W3VS8 [Pmm2] by GFN1-xTB (tight binding) -> density of states within about 0.4 eV of the Fermi energy 0.382 states/eV per atom, isotropic shear modulus μ (Hill approximation) 29.01 GPa, isotropic Young's modulus in the Voigt–Reuss–Hill (VRH) scheme 74.10 GPa, Poisson's ratio from the Hill-averaged bulk and shear moduli 0.277
WSSe [P-3m1], -1% [11-20] uniaxial strain by GW (G0W0 from PBE) (remark: doubtful) -> calculated VBM–CBM gap 1.2 eV [measured: WSSe (P3m1): optical gap 1.89 eV (film, 1 layer, 4 K, reflectance contrast and photoluminescence)]
TaAlO4 [P-1], ordered, space group P-1, 53% unlike pairs by DFT-PBE -> D_calc 6.182 g/cm3, average nearest-neighbor distance ⟨d_NN⟩ 1.861 Å, lattice constant a 6.510 Å, b 7.466 Å, lattice constant c 7.565 Å [measured: TaAlO4 (alumotantite, Pbcn): density 7.47 g/cm³]
HgIr4Mn2Ge [R-3m], biaxially strained by +3% in the (0001) plane, cell otherwise fixed by DFT-PBEsol -> density of states within about 0.2 eV of the Fermi energy 0.627 states/eV per atom, near-E_F spin polarization 83.02 %, maximum spin magnetic moment on a single atom 3.544 Bohr magnetons
GaAlSc4N6 [C2/m] by DFT-PBEsol -> ε(0) 71
HfGe2SiO8 [Pmmm], +1.5% [001] uniaxial strain by DFT-PBEsol -> CBM effective mass 0.34 m0
Pt3In [Pm-3m], on the lattice of Pt3Ag by DFT (LDA) -> bulk modulus B_0 304 GPa
ZrPCl [P-4m2], at 2 GPa by DFT-PBEsol -> calculated VBM–CBM gap 0.4 eV
GaInAsSb [P3m1], -3.6% (0001) biaxial strain by DFT (LDA) -> density of states within about 0.2 eV of the Fermi energy 0.185 states/eV per atom, mean Fermi velocity ⟨v_F⟩ 3.713 10⁵ m/s
Zn3HgS3Te [Cm], uniaxial strain ∥ [001]: +1.5%, transverse dimensions constant by MACE-MPA-0 (machine-learned potential) -> strain-induced change in total energy 1.092 meV per atom, uniaxial stress (+ tensile, − compressive) 0.957 GPa
MoWS3Se [P3m1], -1.5% (0001) biaxial strain by HSE06@PBE -> calculated VBM–CBM gap 1.3 eV
NiFeB2 [Imma], +4.5% (001) biaxial strain by revPBE -> density of states within about 0.2 eV of the Fermi energy 0.478 states/eV per atom, near-E_F spin polarization -54.58 %, maximum spin magnetic moment on a single atom 0.907 Bohr magnetons
MoW2O9 [Cmmm] by PET-OMat-S (machine-learned potential) -> atomic volume 15 A^3/atom
SnSi4C5 [Imm2], +0.5% (001) biaxial strain by DFT-PBEsol -> harmonic mean of the directional hole effective masses 0.591 m0, strain-induced change in total energy 0.640 meV per atom, average in-plane stress (σ_xx + σ_yy)/2 (tensile > 0) 1.869 GPa
Al4Se3S [P3m1], +3% biaxial strain in the (0001) plane by HSE06@PBE -> calculated minimum vertical band gap 2.322 eV
Sn2FeNbO6 [Pmm2], +1.6% uniaxial strain along [010], other dimensions held by rev-vdW-DF2 -> average nearest-neighbor distance ⟨d_NN⟩ 1.967 Å, shortest Sn nearest-neighbour distance 2.216 Å, longest Sn bond length in the first coordination shell 2.682 Å
AlMgNi6C2 [P4/mmm], -1.5% (001) biaxial strain by DFT-PBE -> lattice constant a 3.735 Å, lattice constant c 7.694 Å, D_calc 6.613 g/cm3, average nearest-neighbor distance ⟨d_NN⟩ 2.033 Å, shortest Al nearest-neighbour distance 2.574 Å, longest Al bond length in the first coordination shell 2.641 Å
Zn2CdMgS4 [P3m1], -0.5% (0001) biaxial strain by DFT-PBEsol -> ε(0) 9
Pd5NiGe3 [Amm2], -0.8% biaxial strain in the (001) plane by TPSS -> density of states within about 0.2 eV of the Fermi energy 0.236 states/eV per atom, strain-induced change in total energy 1.090 meV per atom, average in-plane stress (σ_xx + σ_yy)/2 (tensile > 0) -1.487 GPa
WSr2O5 [Pnma] by DFT-PBE -> calculated VBM–CBM gap 2.8 eV [measured: WSr2O5 (Pna21): band gap 4.0 eV (powder, UV-vis diffuse reflectance)]
CaPbTi2O6 [Pmm2] by PBEsol0 -> calculated minimum vertical band gap 4.720 eV
BiTaK2O6 [Amm2] by DFT-PBEsol (remark: without LO-TO splitting) -> ω_max(Γ) 700 cm-1
Al2GaScN4 [P3m1] by PET-OMat-S (machine-learned potential) -> bulk modulus B_0 165 GPa
Zn2SeTe [P3m1], +0.75% biaxial strain in the (11-20) plane by DFT (LDA) -> strain-induced change in total energy 0.976 meV per atom, average in-plane stress (σ_xx + σ_yy)/2 (tensile > 0) 0.847 GPa